Simulation summary

Crystal	Symmetry	Case	observed	Method	Remark	Result
AgZnPO4	I-4	+0.8% biaxial strain in the (001) plane	unstrained AgZnPO4 (P21/c): volume 14.08 Å³/atom (296 K, diffraction)	MS0	-	V/N 14.4 Å³ per atom
hexagonal Ta-Ni-Al compound Ta₂NiAl₃	P6₃/mmc	-	-	r2SCAN+rVV10	-	DOS near EF (about ±0.4 eV) 0.410 states/eV per atom
Cu3Ir4Ge2	P-3m1	-	-	BLYP	-	V/N 14.5 Å³ per atom
La3Zn2Ga	P4/mmm	-	-	DFT (PBEsol)	-	incompressibility 53 GPa
trigonal SrNiTeO₆	P312	+1.2% biaxial strain in the (0001) plane	-	SevenNet-0+D3(BJ) (machine-learned potential)	-	V/N 13.5 Å³ per atom
LiLuS2	R-3m	-	-	AK13	-	calculated energy band gap 3.20 eV
tetragonal Ti-Cu-Sn compound Ti₂CuSn	P4/mmm	-	-	r2SCAN meta-GGA	-	lattice parameter a 3.972 Å; cell parameter along the c axis 4.165 Å; density ρ 7.026 g/cc; mean distance to the closest neighbouring atom 2.808 Å
IrPt	P4/nmm	on the lattice of FePt	-	r2SCAN meta-GGA	doubtful: it relaxed to a cell whose proportions differ from the given one's by over 8%	DOS near EF (about ±0.2 eV) 1.216 states/eV per atom; ⟨vF⟩ 3.807 10⁵ m/s
NaPbSb	P63mc	-	-	r2SCAN meta-GGA	-	min. optical phonon freq. at Γ (imag. as negative) 31.02 cm^-1
IrPtSi2	Pmc21	-	-	AM05	-	V/N 14.4 Å³ per atom
monoclinic Sr₂RuCdO₆ (strontium ruthenium cadmium oxide)	C2/m	-	-	HSE06 hybrid DFT	-	maximum spin magnetic moment on a single atom 1.186 μ_B
monoclinic TaSeS	P2/m	-	-	DFT (PBEsol)	-	DOS near EF (about ±0.4 eV) 0.468 states/eV per atom
Rh7Sn	Fm-3m	-	-	HSE12s	without LO-TO splitting	top zone-centre optical mode 262 cm^-1
orthorhombic Ta-Nb-V-Al compound TaNb₃V₄Al₄	Pmm2	+1% biaxial strain in the (001) plane	-	vdW-DF3-opt1	-	DOS near EF (about ±0.4 eV) 0.898 states/eV per atom; strain energy Es 2.626 meV/atom; avg. in-plane stress (+ = tension) 2.652 GPa
monoclinic Sc₄SSe₅	C2/m	-	-	PET-MAD-S 1.6 (machine-learned potential)	-	incompressibility 49 GPa
orthorhombic KLiTe (potassium lithium telluride)	Pnma	-	-	DFT (PBEsol)	-	static εr 9.4
orthorhombic CsClF₂	Pnnm	-	-	DFT-LDA	doubtful	electron effective mass m* 2.84 m_e
cubic Ti-Ag-Cu-Sn compound TiAgCuSn	F4̄3m	-	-	vdW-DF2	-	V/N 19.0 Å³ per atom
tetragonal Ta₂Ge₃ (tantalum germanide)	I4/mmm	-	-	optPBE-vdW	-	ΔEf 0.00 eV per atom
tetragonal Mg-Pd compound Mg₅Pd	P4/mmm	-	-	MS-B86bl	-	calculated energy band gap 0.00 eV
rhombohedral TaO (tantalum oxide)	R3̄m	-	-	HSE06 hybrid DFT	-	min. optical phonon freq. at Γ (imag. as negative) 195.5 cm^-1
rhombohedral Mg₃Zn₂O₅ (magnesium zinc oxide)	R3̄m	-	-	DFT-LDA	-	hole effective mass (harmonic mean over directions) 1.104 m_e
trigonal HfPt₂S₄Se₂	P3̄m1	-	-	r2SCAN+rVV10	-	min. optical phonon freq. at Γ (imag. as negative) 21.64 cm^-1
Ni2AuAl	P4/mmm	-	-	r2SCAN meta-GGA	-	⟨vF⟩ 2.555 10⁵ m/s
tetragonal Ti-Au-In compound TiAuIn₂	P4/mmm	-3.6% uniaxial strain along [001], other dimensions held	-	HSE06 hybrid DFT	-	min. optical phonon freq. at Γ (imag. as negative) 62.50 cm^-1
rhombohedral BaLuTe₂ (barium lutetium telluride)	R3̄m	-	-	MACE-MPA-0 (machine-learned potential)	-	elastic tensor component C44 35.39 GPa; ν_VRH 0.277; longitudinal acoustic velocity (polycrystalline average) 3.211 km/s; transverse sound velocity vt of the polycrystalline aggregate 1.783 km/s; θD from elastic constants 181.5 K
chalcopyrite CuAlSe₂	-	+2% biaxial strain in the (100) plane, other dimensions held	-	r2SCAN meta-GGA	-	min. optical phonon freq. at Γ (imag. as negative) 66.24 cm^-1
orthorhombic Y₂S₂Te	Immm	-	-	PET-OMat-S (machine-learned potential)	-	V/N 30.4 Å³ per atom
Sr2MgTeO6	C2/m	on the lattice of Sr2PdTeO6	-	HSE06 hybrid DFT	-	calculated energy band gap 3.67 eV
tetragonal Mn-Al compound MnAl	P4/mmm	at 5 GPa	MnAl (τ, P4/mmm) at ambient pressure: ordered moment 1.94 μB (for Mn)	r2SCAN meta-GGA	-	DOS near EF (about ±0.2 eV) 0.535 states/eV per atom; ⟨vF⟩ 5.320 10⁵ m/s; near-EF spin polarization -33.68 %; maximum spin magnetic moment on a single atom 3.150 μ_B
tetragonal PtS	-	-2.4% biaxial strain in the (110) plane, other dimensions held	-	HSE06 hybrid DFT	-	mean distance to the closest neighbouring atom 2.278 Å; smallest first-neighbour distance of platinum 2.278 Å; maximum first-shell bond length around platinum 2.278 Å
tetragonal K₂PCl₅	I4mm	-	-	DFT-LDA	-	V/N 25.1 Å³ per atom